DFT results

formula & symmetry & case & measured & theory & remark & result \\
\hline
SnGeS4 & I-42m, no. 121 & - & - & r²SCAN+rVV10 & - & average volume per atom 24.4 A^3/atom \\
Al2Zr2GeB2O12 & C2, no. 5 & temperature: 300 & - & Boltzmann equation in PET-MAD, on a structure that the potential relaxed and DFT didn't & - & direction-averaged lattice thermal conductivity at 300 K from the phonon BTE with a machine-learning interatomic potential 8.55 W m⁻¹ K⁻¹; lattice thermal conductivity (LTC) along the highest-LTC direction, MLFF-based BTE, 300 K 10.20 W m⁻¹ K⁻¹; lattice thermal conductivity along the least conductive direction at 300 K (BTE, machine-learned potential) 7.25 W m⁻¹ K⁻¹; ratio of largest to smallest principal lattice thermal conductivity at 300 K from the phonon Boltzmann equation with a machine-learnt potential 1.41; directionally averaged lattice thermal conductivity κ_L of the isotopically pure crystal at 300 K from the phonon BTE with an ML potential 8.68 W m⁻¹ K⁻¹; avg. phonon linewidth/frequency (300 K, BTE, ML potential) 1.25 % \\
Na3La(BO3)2 & P21/c, no. 14 & - & - & hybrid DFT (HSE06) & - & ΔE_f -2.55 eV per atom \\
ZrNbC2 & P-3m1, no. 164 & spin-orbit: if heavy & - & linear response in r²SCAN & - & electron-phonon coupling constant λ 0.80 \\
Gd2Si2O7 & P21/c, no. 14 & (001) slab & - & DFT (r2SCAN) & - & surface energy 0.87 J/m² \\
YTiO3 & Cc & - & YTiO3 (Pnma): ordered moment 0.753 μB (for Ti, 2 K, neutron powder diffraction); YTiO3 (phase not stated): saturation moment per atom 0.168 μB (4.2 K, b and c are easy axes, magnetization) & r²SCAN+U & the magnetic order is undecided & largest local moment 0.66 Bohr magnetons; μ_0M 0.06 T; energy of the lowest non-ferromagnetic order relative to the ferromagnetic state 0.0 meV per magnetic atom \\
Mg3Nb2O8 & C2/m & - & - & r²SCAN, Reuss's bound at 300 K & - & bulk modulus (Reuss bound) at 300 K calculated with r²SCAN 111.3 GPa \\
MgPd4Au3 & I4/mmm, no. 139 & - & - & DFT (r2SCAN) & - & net magnetic moment μ 0.00 Bohr magnetons per atom \\
Ta3B2 & P4/mbm, no. 127 & - & - & DFT (r2SCAN) & - & average volume per atom 12.6 A^3/atom \\
TiTaRe2 & Fm-3m, no. 225 & - & - & DFT (PBEsol) & - & ΔE_f -0.44 eV per atom \\
spinel CdAl2S4 & - & - & - & r²SCAN with the gap of HSE06, with independent particles & - & 532 nm k value of the film 0.00; Re(ñ) of the film at 532 nm 2.50 \\
Lu2ZrO5 & Cmc21, no. 36 & start: r²SCAN & - & GW (G0W0@r²SCAN) & - & calculated energy gap 6.54 eV \\
AgNiCoO4 & P2/m, no. 10 & - & - & HSEsol & - & ΔE_f -0.90 eV per atom \\
Tl2MgNiAl10F36 & P-1, no. 2 & (100) slab & - & DFT (r2SCAN) & - & surface energy 0.89 J/m² \\
Pb3LaTiNb3O14 & P1 & - & - & r²SCAN with independent particles and HSE06's gap, at 589 nm & - & refractive-index anisotropy Δn at 589 nm (when below the direct energy gap) 0.132; n at 589 nm (for ħω < direct E_g) 2.51 \\
ZnGa2SnP4 & I-4, no. 82 & - & - & r²SCANh & - & static dielectric constant κ 11.4 \\